Simulation summary

Calculations on CuV2S4 in Fd-3m with HSE06 yield a calculated band gap of 0.0 eV. Experiment gives CuV2S4 (Fd-3m) a band gap of 0 eV (spinel, a metal, no gap).

Calculations on kesterite Cu2ZnGeS4 in I-4 with revTPSS yield a volume of 19 A^3/atom.

With revPBE+D3, we obtain for vacancy-ordered double perovskite Cs₂TeBr₆ in Fm3̄m a ΔH_f of -1.1 eV atom⁻¹.

With vdW-DF3-opt2, we obtain for YB6 in Pm-3m a v_L of 8.63 km/s, a transverse sound speed c_T of 4.57 km/s and a θ_D of 639 K. In the lab, it shows a Debye temperature of 570 K (diffraction, x-ray).

With PBEsol, we obtain for Ba₃Dy₂P₄S₁₆ in Pbcn a ΔH_f of -1.2 eV atom⁻¹.

With RPBE, we obtain for rock-salt BaSe in Fm-3m a frequency of the q = 0 transverse optical mode of 90.9 cm^-1. When it is measured, the zone-centre TO phonon is 100 cm⁻¹.

Calculations on tetragonal CsAuBr₃ perovskite with r2SCAN0 yield a calculated band gap of 2.1 eV. In the lab, CsAuBr3 (I4/mmm) shows an optical gap of 1.6 eV (distorted perovskite, optical reflectivity).

With SCAN, we obtain for chalcopyrite CuInSe₂ a modulus of elasticity in shear (isotropic) of 23.9 GPa, a Young's modulus (isotropic average) of 63.4 GPa, an isotropic Poisson's ratio of 0.329, a C11 of 80.5 GPa, a C12 of 52.1 GPa and a C13 of 52.5 GPa. Experimentally, it has a shear modulus of 21.81 GPa (polycrystal, 295 K, from pulse-echo speeds of sound), a Young's modulus of 68.8 GPa (chalcopyrite, ultrasound) and a Poisson's ratio of 0.35 (polycrystal, 295 K, from pulse-echo speeds of sound).

With revTPSS, we obtain for delafossite AgInO₂ in R3̄m a ΔH_f of -1.0 eV atom⁻¹.

Calculations on Ni₃TeO₆ in R3 with PBE yield a magnetization M of 0.2 μ_B/atom.

Calculations on stibnite Sb₂S₃ with rev-vdW-DF2 yield a ΔH_f of -0.3 eV atom⁻¹. In experiments on it, the formation enthalpy is -151.4 kJ/mol (stibnite, 298.15 K).

With B3LYP, we obtain for K₃SmAs₂S₈ in C2/c a volume of 31 A^3/atom. When it is measured, the volume is 27.49 Å³/atom (220 K, diffraction).

Calculations on Ca₅(BO₃)₃F in Cm (r2SCAN-optimized structure) with G₀W₀@PBE yield a calculated direct band gap of 7.03 eV.

With OFR2, we obtain for Na in Im3̄m a volume of 36 A^3/atom. Measurements on Na (Im-3m) find a volume of 37.71 Å³/atom (5 K, diffraction).

Calculations on PbB₄O₇ in Pmn2₁ with HSE06 yield a calculated direct band gap of 6.31 eV.

Calculations on YbB₆ in Pm3̄m with SCAN yield a calculated band gap of 0.0 eV. Experimentally, it has a band gap of 0.32 eV (cubic hexaboride (CsCl-type arrangement), single crystal, 30 K, ARPES with K-dosing and non-parabolic dispersion fits).

With vdW-DF3-opt2, we obtain for KEuGeS4 in P21 a magnetization M of 0.9 μ_B/atom.

With B3LYP, we obtain for B2 NiAl a modulus of elasticity in shear (isotropic) of 73.6 GPa, a Young's modulus (isotropic average) of 191 GPa, an isotropic Poisson's ratio of 0.298, a C11 of 218 GPa, a C12 of 128 GPa and a C13 of 128 GPa. Experiment gives it a shear modulus of 71.5 GPa (B2, 298 K), a Young's modulus of 188 GPa (B2, polycrystal, 298 K, stoichiometric), a Poisson's ratio of 0.318 (ultrasonic pulse-echo), a C11 of 212 GPa (B2, single crystal, 298 K) and a C12 of 135.4 GPa (single crystal).

Calculations on aeschynite-type CaTa₂O₆ with HSE06 (remark: of the electrons alone, at long wavelengths) yield an optical index n of 2.06 and a linear birefringence of 0.153.

Calculations on TmNi₂B₂C in I4/mmm with rev-vdW-DF2 yield a volume of 11 A^3/atom.

With TASK, we obtain for NaInO₂ in R3̄m (r2SCAN-optimized structure) a calculated direct band gap of 4.02 eV. Measurements on NaInO2 (R-3m) find a band gap of 3.9 eV (rhombohedral delafossite, powder, diffuse reflectance spectroscopy).

Calculations on chalcopyrite AgInS₂ with B3LYP yield a calculated direct band gap of 1.69 eV. In experiments on it, the band gap is 1.9 eV (chalcopyrite, 298 K, low-temperature form).

Calculations on LaVI₅O₁₆ in P2₁/c with BEEF-vdW yield a cell parameter a of 7.766 Å, a cell length b of 18.496 Å, a lattice parameter c of 12.856 Å and a beta of 124.36 deg.

With PBEsol, we obtain for SrCu₂O₂ in I4₁/amd a ΔH_f of -1.4 eV atom⁻¹.